orthorhombic ordered In₀.₅Ga₀.₅N (Pmn2₁, orthorhombic), +1% uniaxial strain along [010] by PBE => calculated bandgap energy 0.27 eV; vs expt.: In0.5Ga0.5N (alloy, wurtzite, P63mc): band gap = 1.75 eV (film, 295 K, optical absorption)
monoclinic Cd₆S₃Se₂Te (Cm, monoclinic), -0.8% uniaxial strain along [010] by Stillinger-Weber (force field) => strain energy 0.462 meV/atom, axial stress under uniaxial loading (tensile positive) -0.674 GPa